Calculated properties

r2SCAN meta-GGA run on MoP₂ (Fd3̄m, no. 227) finished: volume = 46 Å³/atom
rVV10 run on CoPtSe₄ (P2/m, no. 10), uniaxially strained by +3% along [010] finished: volume = 20 Å³/atom
r2SCAN+rVV10 run on As2Se3 (Pnma) finished: volume = 25 Å³/atom [measured: As2Se3 (P21/c): volume = 25.93 Å³/atom (diffraction)]
PET-OMAD-S+D3(BJ) (machine-learned potential) run on KIrS₂ (R3m, no. 160), uniaxially strained by +3% along [0001] finished: volume = 19 Å³/atom
r2SCAN+D4 run on KBa₂TlI₆ (R3, no. 146) finished: volume = 52 Å³/atom
AM05 run on SrCdZn₂In (Imm2, no. 44) finished: volume = 23 Å³/atom
GGA-PBEsol run on CdSc₂SeTe₃ (P1, no. 1) finished: volume = 33 Å³/atom
r2SCAN meta-GGA run on AgCu2Al2 (Cm) finished: volume = 14 Å³/atom
r2SCAN meta-GGA run on Pb2Sn3HgS6 (Cm) finished: volume = 26 Å³/atom
PET-MAD-S 1.6+D3(BJ) (machine-learned potential) run on 3R-WS2 (R3m), +2.4% biaxial strain in the (0001) plane finished: volume = 19 Å³/atom [measured: unstrained WS2 (R3m): volume = 17.74 Å³/atom (diffraction)]
HSE06 hybrid DFT run on ZnMoN₂ (P6₃mc, no. 186) finished: volume = 10 Å³/atom
GGA-PBEsol run on CdAs2 (I4122), -1.5% biaxial strain in the (110) plane finished: volume = 24 Å³/atom
HSE06 hybrid DFT run on TiCu4Al3 (I4/mmm) (remark: doubtful: it relaxed to a cell whose proportions differ from the given one's by over 8%) finished: volume = 13 Å³/atom
PET-OMAD-S (machine-learned potential) run on Ba₂InO₃F (P4/nmm, no. 129), (001) in-plane biaxial strain of +2% finished: volume = 18 Å³/atom
r2SCAN meta-GGA run on NdScSi (I4/mmm, no. 139) finished: volume = 25 Å³/atom
SevenNet-0 (machine-learned potential) run on CsLiS₂ (Imm2, no. 44) finished: volume = 38 Å³/atom